[PBE] pyrochlore Sn2Gd2O7, under biaxial strain of -4.5% in the (001) plane, other dimensions fixed: highest spin magnetic moment among all atomic sites = 6.769 μB, E_strain = 75.22 meV per atom, average in-plane stress (tensile positive) = -21.43 GPa [experiment: unstrained Sn2Gd2O7 (pyrochlore, Fd-3m): ordered moment = 6 μB (for Gd, 0.1 K, powder neutron diffraction)]
[MACE-MPA-0 (machine-learned potential)] ordered Ta0.5Nb0.5As0.5P0.5 [Imm2, orthorhombic]: atomic volume = 16.5 Å³ per atom
[PBEsol] CoPt2CrO4 [C2/m, monoclinic], biaxial ε∥ = +0.75%, (001) plane: atomic volume = 10.5 Å³ per atom
[PBE] Ho2V4Rh [Cmcm]: atomic volume = 18.1 Å³ per atom
[SCAN] SnTiS2Se2 [Pm, monoclinic]: calculated VBM–CBM gap = 0.00 eV
[PET-OMat-S (machine-learned potential)] Al5N3P2 [R-3m, rhombohedral]: bulk modulus = 162 GPa
[HSE06@PBE] AlNbO4 [P-4m2], at 2 GPa: calculated VBM–CBM gap = 4.27 eV
[MACE-MPA-0 (machine-learned potential)] Ta2Bi3N3O4 [I-4m2, tetragonal] (remark: without LO-TO splitting): ω_max(Γ) = 539 cm^-1
[LDA] ordered Sn0.5Ge0.5SSe [Pm, monoclinic], under uniaxial strain of +0.8% in the [001] direction: frequency of the lowest Γ-point optical mode (negative values denote imaginary frequencies) = 75.92 cm^-1
[SevenNet-l3i5 (machine-learned potential)] wolframite WNiO4, under uniaxial strain of +3% in the [100] direction (remark: not the ground state; without LO-TO splitting): ω_max(Γ) = 834 cm^-1 [experiment: unstrained WNiO4 (wolframite, monoclinic, P2/c): highest zone-centre phonon = 891 cm⁻¹ (powder, Raman)]
[r²SCAN] WSiC2 [P3m1, trigonal] (remark: doubtful: it includes the strain energy of another functional's geometry): enthalpy of formation = 0.16 eV atom⁻¹
[MS2] Ca2N [R-3m, rhombohedral], at a pressure of 4.5 GPa: calculated VBM–CBM gap = 0.00 eV